DFT results

Within DFT (r2SCAN), Co1 In5 Lu1 in P4/mmm, No. 123 is found to have a resistivity ρ at 300 K of 14.2 μΩ cm.

Within DFT (r2SCAN), Ag2 Cu4 La1 in I4/mmm, No. 139 is found to have a resistivity ρ at 300 K of 53.5 μΩ cm.

Within DFT (r2SCAN), Cu1 Sn1 Sr1 in P4/nmm, No. 129 is found to have a resistivity ρ at 300 K of 30.3 μΩ cm.

Within DFT (r2SCAN), Ca2Cu3Sb in R-3m is found to have a resistivity ρ at 300 K of 33.4 μΩ cm.

Cu1 Ni4 Ta1 in F-43m, No. 216 was studied in DFT (r2SCAN), where its resistivity ρ at 300 K equals 31.5 μΩ cm.

Ag1 Ga1 Hf4 in I422, No. 97 was studied in DFT (r2SCAN), where its resistivity ρ at 300 K equals 120.1 μΩ cm.

Within DFT (r2SCAN), Hf1 Pd2 Sr1 in P4/mmm, No. 123 is found to have a resistivity ρ at 300 K of 15.8 μΩ cm.

Within DFT (r2SCAN), Ca1 Rh1 Zn2 in R3m, No. 160 is found to have a resistivity ρ at 300 K of 28.2 μΩ cm.

MgCu2Al3 in P4/mmm was studied in DFT-PBEsol, where its resistivity ρ at 300 K equals 6.8 μΩ cm.

Ir1 Pt1 in I41/amd, No. 141 was studied in DFT-PBEsol, where its resistivity ρ at 300 K equals 7.2 μΩ cm.

Cu1 Ge1 Te1 in Pmn21, No. 31 (on the lattice of PdGeTe) was studied in DFT-PBEsol, where its resistivity ρ at 300 K equals 30.4 μΩ cm.

Within DFT (r2SCAN), Si2 Y3 in P4/mbm, No. 127 is found to have a resistivity ρ at 300 K of 93.4 μΩ cm.

Within DFT (r2SCAN), C1 N3 Ta4 in Pm, No. 6 is found to have a resistivity ρ at 300 K of 125.9 μΩ cm.

Within DFT-PBEsol, Al1 Mg1 Pd1 Pt1 in F-43m, No. 216 is found to have a resistivity ρ at 300 K of 6.9 μΩ cm.

Within DFT (r2SCAN), ordered Hf0.5Zr1.5SnN in P3m1, No. 156 is found to have a resistivity ρ at 300 K of 20.4 μΩ cm.

Al2 Ga1 Pt1 in Cmcm, No. 63 was studied in DFT-PBEsol, where its resistivity ρ at 300 K equals 18.2 μΩ cm.

Within DFT (r2SCAN), orthorhombic OsB2 in Pmmn (at 1.5 GPa) is found to have a resistivity ρ at 300 K of 25.4 μΩ cm. In experiments on OsB2 (orthorhombic, Pmmn) at ambient pressure, the resistivity is 36 μΩ cm (ceramic, 300 K, four-probe ac resistivity).

Within DFT (r2SCAN), Ga5 Rh1 Zr3 in P-62m, No. 189 is found to have a resistivity ρ at 300 K of 50.3 μΩ cm.

Within DFT (r2SCAN), As1 Au1 in P-3m1, No. 164 is found to have a resistivity ρ at 300 K of 13.9 μΩ cm.

Al1 Au4 in C2/m, No. 12 (on the lattice of Zn4Al) was studied in DFT-PBEsol, where its resistivity ρ at 300 K equals 6.2 μΩ cm. Experiment gives unstrained Al1 Au4 (cubic) a resistivity of 37.5 μΩ cm.

Within DFT (r2SCAN), Ga1 Rh1 Zn2 in P4/mmm, No. 123 is found to have a resistivity ρ at 300 K of 22.0 μΩ cm.

WNi3Zn2 in P4/mmm was studied in DFT (r2SCAN), where its resistivity ρ at 300 K equals 12.1 μΩ cm.

La1 P1 Rh1 in I41md, No. 109 was studied in DFT (r2SCAN), where its resistivity ρ at 300 K equals 72.7 μΩ cm.

Within DFT-PBEsol, Al2 Ba1 Cd1 Si1 in Imm2, No. 44 is found to have a resistivity ρ at 300 K of 35.8 μΩ cm.

Within DFT (r2SCAN), MAX-phase Ti2AlN is found to have a resistivity ρ at 300 K of 18.2 μΩ cm. When it is measured, the resistivity is 25 μΩ cm (300 K, residual resistivity ratio 8.6).

Within DFT (r2SCAN), Cu1 P2 Zr1 in P4/nmm, No. 129 is found to have a resistivity ρ at 300 K of 28.6 μΩ cm.

Within DFT-PBEsol, Au5 In1 in R32, No. 155 is found to have a resistivity ρ at 300 K of 8.1 μΩ cm.

Within DFT (r2SCAN), In1 Mg7 in P-6m2, No. 187 is found to have a resistivity ρ at 300 K of 8.5 μΩ cm.

Within DFT-PBEsol, Co1 Ge2 Si2 Ti1 in R3m, No. 160 is found to have a resistivity ρ at 300 K of 25.5 μΩ cm.

C2 Nb1 W1 in Amm2, No. 38 (on the lattice of WMoC2) was studied in DFT-PBEsol, where its resistivity ρ at 300 K equals 24.1 μΩ cm.

Hf2RhAl3 in R-3m was studied in DFT (r2SCAN), where its resistivity ρ at 300 K equals 26.8 μΩ cm.

Pd1 Y1 Zn1 in Cmcm, No. 63 was studied in DFT (r2SCAN), where its resistivity ρ at 300 K equals 19.2 μΩ cm.